Simulation summary

- SrPt$_{2}$Zn$_{3}$ (P6/mmm): DFT-LDA density of states within about 0.2 eV of the Fermi level 0.350 states/eV per atom
- Pd2HfGe2 (I4/mmm): HSE06 hybrid DFT theoretical band gap 0.0 eV
- MgZrZnSn (Pmmm): HSE06 hybrid DFT density of states within about 0.2 eV of the Fermi level 0.266 states/eV per atom, mean Fermi velocity 7.817 10⁵ m/s
- CoMo$_{3}$ (Immm), +0.5% strain applied along the [001] axis: DFT (PBEsol) volume 14 Å³ per atom
- Ga$_{3}$AlP$_{2}$As$_{2}$ (Cm): GLLB-SC theoretical band gap 2.0 eV
- Cd2Ge2BiAs3 (C2): r2SCAN+rVV10 theoretical band gap 0.0 eV
- Sc$_{2}$LaBiO$_{6}$ (Cc): DFT (PBEsol) mean distance from Bi to its 4 nearest neighbours 2.299 Å, mean distance from La to its 4 nearest neighbours 2.412 Å
- SrRhGe3 (I4mm), at 2.5 GPa: r2SCAN meta-GGA density of states within about 0.2 eV of the Fermi level 0.332 states/eV per atom
- BaIn$_{2}$Te$_{2}$Se$_{2}$ (C2): MACE-MPA-0 (machine-learned potential) transverse speed of sound in a polycrystal 1.550 km/s, elastic Debye temperature 154.6 K
- Ag7Sn (Fm-3m): DFT-LDA lowest optical phonon at the zone centre (negative if imaginary) 70.36 cm⁻¹
- anatase TiO$_{2}$ (I4$_{1}$/amd), +0.5% strain applied along the [110] axis: PET-MAD-S 1.6 (machine-learned potential) mean lattice thermal conductivity at 300 K 8.198 W/(m K), lattice thermal conductivity across the c axis at 300 K 9.935 W/(m K), lattice thermal conductivity along the c axis at 300 K 4.725 W/(m K), mean lattice thermal conductivity at 300 K with a single isotope of each element 8.221 W/(m K); vs expt.: TiO2 (I41/amd): thermal conductivity 13.9 W/(m K) (film, 345 nm, in the basal plane, 295 K, beam-offset time-domain thermoreflectance), thermal conductivity 4.3 W/(m K) (film, 345 nm, along c, 295 K, time-domain thermoreflectance); TiO2 (anatase, I41/amd): thermal conductivity 5.7 W/(m K) (300 nm polycrystalline sputtered film, through-thickness, electrical conductivity below 3 S/m, pulsed light heating thermoreflectance)
- Bi$_{2}$S$_{2}$Se (R3m): rev-vdW-DF2 bulk modulus 35 GPa
- SrCa$_{3}$Sn$_{2}$O$_{8}$ (Pm): DFT (PBEsol) transverse speed of sound in a polycrystal 3.503 km/s, elastic Debye temperature 490.1 K
- Zr$_{2}$IrNi$_{3}$ (R-3m): DFT (PBEsol) density of states within about 0.2 eV of the Fermi level 0.876 states/eV per atom, shear modulus (Hill average) 94.75 GPa, Young's modulus (Hill average) 246.9 GPa, elastic constant C11 335.2 GPa, elastic constant C12 149.2 GPa, elastic constant C13 142.8 GPa
- CoRh$_{2}$Ni (I-4m2): SevenNet-l3i5 (machine-learned potential) volume 13 Å³ per atom
- MgSn$_{2}$Bi$_{2}$ (Cmc2$_{1}$): DFT (PBEsol) density of states within about 0.2 eV of the Fermi level 0.404 states/eV per atom